Calculated properties

TmCoSi2 (space group Cmcm) by DFT (r2SCAN) -> a-axis plasma energy 5.2 eV, Drude plasma frequency along b 2.8 eV, c-axis plasma frequency 6.0 eV
tetragonal Sc$_{3}$As$_{2}$Te (space group I4/mmm) by DFT (r2SCAN) -> plasma frequency 3.9 eV, rms Fermi velocity 0.64 ×10⁶ m/s, logarithmic average phonon frequency ω$_{log}$ 20 meV, coupling-weighted RMS phonon energy 22 meV, product λ⟨ω²⟩ of electron-phonon coupling strength and mean-square phonon energy 110 meV², λ-weighted median phonon energy 23 meV
Ti2ZnGa3 (space group Cmmm) by DFT (r2SCAN) -> a-axis plasma energy 5.2 eV, Drude plasma frequency along b 4.3 eV, c-axis plasma frequency 3.8 eV
SmIr2Ge2 (space group P4/nmm) by DFT (r2SCAN) -> a-axis plasma energy 4.7 eV, c-axis plasma frequency 2.1 eV
Sc3Cu3GeSi2 (space group P-62m) by DFT (r2SCAN) -> plasma frequency 2.2 eV, rms Fermi velocity 0.42 ×10⁶ m/s, electronic density of states N(E$_{F}$) for both spin directions 0.16 per eV per atom, electron–phonon mass-enhancement parameter λ 0.12, transport EPC parameter 0.13, phonon energy at which the cumulative transport electron-phonon coupling reaches half its total 21 meV
eta-Mo$_{4}$Ni$_{2}$C by DFT (r2SCAN) -> plasma frequency 3.7 eV, rms Fermi velocity 0.32 ×10⁶ m/s, logarithmic average phonon frequency ω$_{log}$ 20 meV, coupling-weighted RMS phonon energy 27 meV, product λ⟨ω²⟩ of electron-phonon coupling strength and mean-square phonon energy 450 meV², λ-weighted median phonon energy 18 meV
hexagonal Hf$_{6}$GaBi$_{2}$ (space group P$\bar{6}$2m) by DFT (r2SCAN) -> plasma frequency 1.8 eV, rms Fermi velocity 0.30 ×10⁶ m/s, logarithmic average phonon frequency ω$_{log}$ 12 meV, coupling-weighted RMS phonon energy 14 meV, product λ⟨ω²⟩ of electron-phonon coupling strength and mean-square phonon energy 35 meV², λ-weighted median phonon energy 13 meV
orthorhombic CoGe$_{2}$ (space group Cmce) by DFT (r2SCAN) -> plasma frequency 3.6 eV, rms Fermi velocity 0.46 ×10⁶ m/s, logarithmic average phonon frequency ω$_{log}$ 19 meV, coupling-weighted RMS phonon energy 22 meV, product λ⟨ω²⟩ of electron-phonon coupling strength and mean-square phonon energy 110 meV², λ-weighted median phonon energy 21 meV
tetragonal LaGa$_{2}$Al$_{2}$ (space group I4/mmm) by DFT (r2SCAN) -> a-axis plasma energy 4.9 eV, c-axis plasma frequency 6.0 eV
RhSn (space group P213) by PBEsol with spin–orbit coupling -> plasma frequency 1.8 eV, rms Fermi velocity 0.29 ×10⁶ m/s, electronic density of states N(E$_{F}$) for both spin directions 0.24 per eV per atom, electron–phonon mass-enhancement parameter λ 0.14, transport EPC parameter 0.14, phonon energy at which the cumulative transport electron-phonon coupling reaches half its total 14 meV
cubic La$_{3}$S$_{4}$ (space group I$\bar{4}$3d) by DFT (r2SCAN) -> plasma frequency 2.1 eV, rms Fermi velocity 0.19 ×10⁶ m/s, electronic density of states N(E$_{F}$) for both spin directions 1.14 per eV per atom, electron–phonon mass-enhancement parameter λ 1.61, transport EPC parameter 1.54, phonon energy at which the cumulative transport electron-phonon coupling reaches half its total 11 meV
Sr10Si10O (space group Immm) by DFT (r2SCAN) -> plasma frequency 1.6 eV, rms Fermi velocity 0.32 ×10⁶ m/s, logarithmic average phonon frequency ω$_{log}$ 8.4 meV, coupling-weighted RMS phonon energy 12 meV, product λ⟨ω²⟩ of electron-phonon coupling strength and mean-square phonon energy 190 meV², λ-weighted median phonon energy 7.0 meV
Heusler DyAg2In by DFT (r2SCAN) -> plasma frequency 4.9 eV, rms Fermi velocity 0.75 ×10⁶ m/s, electronic density of states N(E$_{F}$) for both spin directions 0.35 per eV per atom, electron–phonon mass-enhancement parameter λ 0.39, transport EPC parameter 0.43, phonon energy at which the cumulative transport electron-phonon coupling reaches half its total 6.8 meV
tetragonal SrAg$_{2}$Si$_{2}$ (space group I4/mmm) by DFT (r2SCAN) -> plasma frequency 5.4 eV, rms Fermi velocity 0.90 ×10⁶ m/s, logarithmic average phonon frequency ω$_{log}$ 18 meV, coupling-weighted RMS phonon energy 24 meV, product λ⟨ω²⟩ of electron-phonon coupling strength and mean-square phonon energy 150 meV², λ-weighted median phonon energy 25 meV
orthorhombic PtSi (space group Cmcm) by DFT (r2SCAN) -> a-axis plasma energy 4.0 eV, Drude plasma frequency along b 3.7 eV, c-axis plasma frequency 4.9 eV [experiment: PtSi (Pnma): plasma energy = 3.69 eV (film, IR ellipsometry)]
cubic PdP$_{3}$ (space group Im$\bar{3}$) by DFT (r2SCAN) -> plasma frequency 2.5 eV, rms Fermi velocity 0.28 ×10⁶ m/s, electronic density of states N(E$_{F}$) for both spin directions 0.54 per eV per atom, electron–phonon mass-enhancement parameter λ 0.65, transport EPC parameter 0.65, phonon energy at which the cumulative transport electron-phonon coupling reaches half its total 32 meV
Ti2Ge3Si (space group Pmma) by DFT (r2SCAN) -> a-axis plasma energy 3.5 eV, Drude plasma frequency along b 3.3 eV, c-axis plasma frequency 1.9 eV
tetragonal YRh$_{4}$Ge$_{6}$ (space group I$\bar{4}$2m) by DFT (r2SCAN) -> plasma frequency 3.0 eV, rms Fermi velocity 0.44 ×10⁶ m/s, logarithmic average phonon frequency ω$_{log}$ 12 meV, coupling-weighted RMS phonon energy 16 meV, product λ⟨ω²⟩ of electron-phonon coupling strength and mean-square phonon energy 140 meV², λ-weighted median phonon energy 13 meV
LaRhAs (space group I41md) by DFT (r2SCAN) -> plasma frequency 3.0 eV, rms Fermi velocity 0.40 ×10⁶ m/s, logarithmic average phonon frequency ω$_{log}$ 11 meV, coupling-weighted RMS phonon energy 14 meV, product λ⟨ω²⟩ of electron-phonon coupling strength and mean-square phonon energy 110 meV², λ-weighted median phonon energy 11 meV
tetragonal Ba$_{2}$Bi (space group I4/mmm) by PBEsol with spin–orbit coupling -> a-axis plasma energy 2.2 eV, c-axis plasma frequency 0.66 eV
hexagonal ScPtIn (space group P$\bar{6}$2m) by PBEsol with spin–orbit coupling -> plasma frequency 3.3 eV, rms Fermi velocity 0.33 ×10⁶ m/s, logarithmic average phonon frequency ω$_{log}$ 10 meV, coupling-weighted RMS phonon energy 15 meV, product λ⟨ω²⟩ of electron-phonon coupling strength and mean-square phonon energy 130 meV², λ-weighted median phonon energy 11 meV
orthorhombic Y$_{4}$CN (space group Imma) by DFT (r2SCAN) -> plasma frequency 2.6 eV, rms Fermi velocity 0.31 ×10⁶ m/s, electronic density of states N(E$_{F}$) for both spin directions 0.58 per eV per atom, electron–phonon mass-enhancement parameter λ 0.30, transport EPC parameter 0.33, phonon energy at which the cumulative transport electron-phonon coupling reaches half its total 20 meV
trigonal Sc$_{3}$As$_{2}$S (space group P$\bar{3}$m1) by DFT (r2SCAN) -> plasma frequency 4.3 eV, rms Fermi velocity 0.69 ×10⁶ m/s, electronic density of states N(E$_{F}$) for both spin directions 0.29 per eV per atom, electron–phonon mass-enhancement parameter λ 0.25, transport EPC parameter 0.32, phonon energy at which the cumulative transport electron-phonon coupling reaches half its total 26 meV
η-carbide-type Ti$_{3}$Zn$_{3}$O by DFT (r2SCAN) -> plasma frequency 2.1 eV, rms Fermi velocity 0.17 ×10⁶ m/s, logarithmic average phonon frequency ω$_{log}$ 23 meV, coupling-weighted RMS phonon energy 28 meV, product λ⟨ω²⟩ of electron-phonon coupling strength and mean-square phonon energy 440 meV², λ-weighted median phonon energy 23 meV
tetragonal La$_{2}$Rh$_{4}$GaGe$_{3}$ (space group P$\bar{4}$m2) by DFT (r2SCAN) -> plasma frequency 3.7 eV, rms Fermi velocity 0.40 ×10⁶ m/s, electronic density of states N(E$_{F}$) for both spin directions 0.63 per eV per atom, electron–phonon mass-enhancement parameter λ 0.85, transport EPC parameter 0.90, phonon energy at which the cumulative transport electron-phonon coupling reaches half its total 8.7 meV
HfGe2 (space group Cmcm) by PBEsol with spin–orbit coupling -> plasma frequency 3.4 eV, rms Fermi velocity 0.51 ×10⁶ m/s, logarithmic average phonon frequency ω$_{log}$ 16 meV, coupling-weighted RMS phonon energy 19 meV, product λ⟨ω²⟩ of electron-phonon coupling strength and mean-square phonon energy 120 meV², λ-weighted median phonon energy 16 meV
BaPtIn2 (space group Cmcm) by DFT (r2SCAN) -> a-axis plasma energy 3.8 eV, Drude plasma frequency along b 3.5 eV, c-axis plasma frequency 4.1 eV
Ti3AuC (space group Pm-3m) by DFT (r2SCAN) -> plasma frequency 2.8 eV, rms Fermi velocity 0.35 ×10⁶ m/s, logarithmic average phonon frequency ω$_{log}$ 24 meV, coupling-weighted RMS phonon energy 36 meV, product λ⟨ω²⟩ of electron-phonon coupling strength and mean-square phonon energy 260 meV², λ-weighted median phonon energy 26 meV
orthorhombic Ca$_{2}$InN (space group Cmcm) by DFT (r2SCAN) -> plasma frequency 2.8 eV, rms Fermi velocity 0.48 ×10⁶ m/s, electronic density of states N(E$_{F}$) for both spin directions 0.30 per eV per atom, electron–phonon mass-enhancement parameter λ 0.86, transport EPC parameter 0.81, phonon energy at which the cumulative transport electron-phonon coupling reaches half its total 4.8 meV
orthorhombic Rh$_{2}$Ge (space group Pnma) by DFT (r2SCAN) -> plasma frequency 3.0 eV, rms Fermi velocity 0.24 ×10⁶ m/s, logarithmic average phonon frequency ω$_{log}$ 16 meV, coupling-weighted RMS phonon energy 18 meV, product λ⟨ω²⟩ of electron-phonon coupling strength and mean-square phonon energy 150 meV², λ-weighted median phonon energy 16 meV
SrPt2 (space group Fd-3m) by PBEsol with spin–orbit coupling -> plasma frequency 4.0 eV, rms Fermi velocity 0.40 ×10⁶ m/s, electronic density of states N(E$_{F}$) for both spin directions 0.77 per eV per atom, electron–phonon mass-enhancement parameter λ 0.45, transport EPC parameter 0.43, phonon energy at which the cumulative transport electron-phonon coupling reaches half its total 11 meV
trigonal Nb$_{2}$C (space group P$\bar{3}$m1) by DFT (r2SCAN) -> plasma frequency 3.1 eV, rms Fermi velocity 0.47 ×10⁶ m/s, electronic density of states N(E$_{F}$) for both spin directions 0.24 per eV per atom, electron–phonon mass-enhancement parameter λ 0.21, transport EPC parameter 0.21, phonon energy at which the cumulative transport electron-phonon coupling reaches half its total 24 meV